Simulation summary

Crystal  Space group  Functional  Longitudinal sound speed cl [km/s]  Speed of sound (shear) [km/s]  T_Debye [K]  measured
Li2Pd3B  P4332  optB86b-vdW  4.77  2.08  294  Debye temperature 230 K (polycrystal, calorimetric, normal-state specific heat below 3 K)
spinel HgCr2Se4  -  LAK  4.01  2.06  236  Debye temperature 540 K (spinel, high temperature range)
lutetium cobalt boride (LuCo3B2)  P6/mmm  AM05  6.52  3.78  573  Debye temperature 476 K (calorimetric, specific heat)
B2 CsCl  -  revTPSS  2.67  1.57  156  longitudinal speed of sound 2.839 km/s (CsCl structure, polycrystal, derived from elastic constants and density, VRH average), transverse speed of sound 1.576 km/s (CsCl type, 293 K, Hill average from single-crystal constants, ultrasonic pulse), Debye temperature 168 K (CsCl structure, from elastic constants, near 0 K)